formula & symmetry & case & theory & calculated minimum direct energy gap [eV] & observed \\
\hline
GaAl2As3 & Imm2 & (010) surface, 6.0 Å film & PBEsol & 0.668 & - \\
In2PAs & P3m1 & (11-20) surface, 4.2 Å film & HSE06@PBE & 2.485 & - \\
ThSiO$_{4}$ (thorium silicate) & I4$_{1}$/amd & (110) slab, 12.6-Å-thick slab & HSEsol & 5.833 & - \\
2H-gallium arsenide & - & - & PBE0@PBE & 1.870 & GaAs (zincblende, F-43m): band gap 1.43 eV \\
4H-tin disulfide & - & 2D form, layer count 1 & HSE06@PBE & 2.666 & bulk SnS2 (CdI2 type (C6), P-3m1): smallest direct gap 2.88 eV (direct transition, optical absorption) \\
2H-tungsten disulfide & - & - & HSE06@PBE & 2.326 & smallest direct gap 2.0 eV (300 K, A exciton transition energy, exciton binding not added) \\
Bi$_{3}$SbTe$_{6}$ & Cm & 2D form, 2-layer slab & HSE06@PBE & 0.805 & - \\
YbTe & - & (001) film, about 12 Å thick & HSEsol & 1.032 & - \\
zircon (ZrSiO$_{4}$) & - & - & HSE06@PBE & 7.429 & - \\
HfO2 & P42/nmc & (100) surface, 8.8 Å film & HSE06@PBE & 4.961 & bulk HfO2 (phase not stated): smallest direct gap 5.9 eV \\
In$_{2}$Ga$_{4}$Se$_{3}$S$_{3}$ & Cm & - & HSE06@PBE & 1.729 & - \\
Cd$_{3}$ZnSSe$_{3}$ & Cm & - & HSE06 & 1.744 & - \\
CdCl$_{2}$ (cadmium chloride) & R-3m & 2D form, 2-layer slab & HSE06@PBE & 5.095 & bulk CdCl2 (R-3m): band gap 6.4 eV (single crystal, near-normal-incidence reflectance) \\
rock-salt lead(II) sulfide & - & (001) slab, 8.8-Å-thick slab & HSE06@PBE & 1.378 & bulk PbS (rocksalt, Fm-3m): smallest direct gap 0.41 eV (300 K, direct) \\
PbSnSSe & R3m & (11-20) slab, 6.3-Å-thick slab & HSEsol & 1.001 & - \\
magnesium metasilicate ilmenite & - & - & PBE & 6.015 & MgSiO3 (enstatite, Pbca): band gap 8.8 eV (300 K, normal-incidence specular reflectance) \\
CdI2-type hafnium disulfide & - & 2D form, 4-layer slab & LDA & 1.772 & - \\
wurtzite zinc telluride & P6$_{3}$mc & (10-10) slab, 7.4-Å-thick slab & PBE0@PBE & 3.332 & ZnTe (P63mc): band gap 2.3 eV (nanostructure, micro-photoluminescence of single nanowires at room temperature) \\
NaNO2 & Imm2 & (110) surface, 14.8 Å film & PBE+D3(BJ) & 2.417 & bulk NaNO2 (Imm2): optical gap 3.22 eV (77 K, optical absorption onset) \\
wurtzite boron nitride & - & (11-20) slab, 3.8-Å-thick slab & WC & 2.660 & BN (hexagonal layered, P63/mmc): smallest direct gap 6.36 eV (film, 300 K, photocurrent excitation spectroscopy) \\
β-tin nitride & - & (0001) slab, 6.9-Å-thick slab & HSE06 & 0.886 & bulk Sn3N4 (γ, spinel, Fd-3m): band gap 1.55 eV \\
4H-germanium & - & (0001) slab, H-passivated thin film, t = 20.0 Å & HSEsol & 0.591 & - \\
BiSbTe$_{3}$ & P2$_{1}$/m & - & HSE06@PBE & 0.479 & - \\
tetragonal BiOI & P4/nmm & sheet, 3 layers & HSE06@PBE & 2.672 & bulk BiOI (P4/nmm): smallest direct gap 1.94 eV (298 K, optical absorption) \\